C15H7Cl2N4O2 in #14 (under an applied pressure of 2 GPa) was studied in DFT-LDA, where its calculated lowest direct band-gap energy E_dir equals 0.319 eV.
Within r2SCAN meta-GGA, InB3As4 in Cm is found to have a formation energy from the elements of 0.3 eV atom⁻¹.
Y4RhTe3 in #65 was studied in OFR2, where its DOS near E_F (about ±0.2 eV) equals 0.710 states/eV per atom.
Mn3Ga in #25 was studied in HSE06 hybrid DFT, where its formation energy from the elements equals 0.1 eV atom⁻¹.
GaAl2N3 in #44 was studied in GGA-PBEsol, where its lowest photon energy hν with α ≥ 10 μm⁻¹ equals 4.366 eV, its reflectivity R(λ = 589 nm) equals 16.21 %, its refractive index at a wavelength of 589 nm equals 2.348, its k at 589 nm equals 0.000, its refractive index at a wavelength of 193 nm equals 3.055 and its k at 193 nm equals 1.175. Experimentally, GaAl2N3 (alloy, P63mc) has a refractive index of 2.176 (film, in the basal plane, prism coupling at 632.8 nm).
Na2Ta2Se3S in P3m1 (-1% biaxial strain in the (0001) plane) was studied in GGA-PBEsol, where its strain-induced change in total energy equals 2.293 meV per atom and its direction-averaged in-plane stress σ_ip (positive for tension) equals -1.797 GPa.
ordered Ga0.8Al0.2As0.2P0.8 in #44 (+2.25% shear deformation between [100] and [010]) was studied in GGA-PBEsol, where its harmonic mean of the directional hole effective masses equals 0.218 m_e, its strain-induced change in total energy equals 1.134 meV per atom and its tangential stress equals 0.780 GPa.
Within GGA-PBEsol, Cu3VS4 in #121 is found to have a volume of 17 A^3/atom. Experiment gives Cu3VS4 (P-43m) a volume of 19.59 Å³/atom (diffraction).
Within r2SCAN+rVV10, C2N2O6S2 in C2/c (at 3 GPa) is found to have an average electron effective mass of 2.97 m_e.
Within r2SCAN+D3(BJ)-ATM, C10H8Cl2CuI2N2 in P-1 is found to have a highest spin magnetic moment among all atomic sites of 0.595 Bohr magnetons.
Within GGA-PBEsol, MgSc2Fe in #123 (under biaxial strain of +2% in the (001) plane) is found to have a DOS near E_F (about ±0.2 eV) of 0.497 states/eV per atom and a direction-averaged in-plane stress σ_ip (positive for tension) of 2.742 GPa.
Cs4KCuO2Se in #123 was studied in SCAN+rVV10 (remark: doubtful), where its harmonic mean of the directional hole effective masses equals 2.098 m_e.
LiScSn2O6 in #146 was studied in N12-SX, where its volume equals 11 A^3/atom.
Within GGA-PBEsol, Ga6AsP5 in #21 (+1.6% [010] uniaxial strain, lateral dimensions fixed) is found to have a strain-induced change in total energy of 1.910 meV per atom and a σ (uniaxial, tension positive) of 2.047 GPa.
Within MACE-MPA-0 (machine-learned potential), IrMn7 in #225 (+1% uniaxial strain parallel to [001]) is found to have a strain-induced change in total energy of 0.488 meV per atom and a σ (uniaxial, tension positive) of 1.373 GPa.
Within GGA-PBEsol, PuAl3 in #166 (+2.4% uniaxial strain parallel to [11-20]) (remark: not the ground state) is found to have a lattice parameter a of 6.054 Å, a c-axis length of 21.16 Å, a density of 7.121 g/cm^3, a ⟨d_NN⟩ of 2.883 Å, a shortest bond length from Pu to its first coordination sphere of 2.958 Å and a maximum first-shell bond length around plutonium of 3.102 Å. In the lab, unstrained PuAl3 (hexagonal, P63/mmc) shows a density of 6.894 g/cm³ (form stable below 1188 K, X-ray density).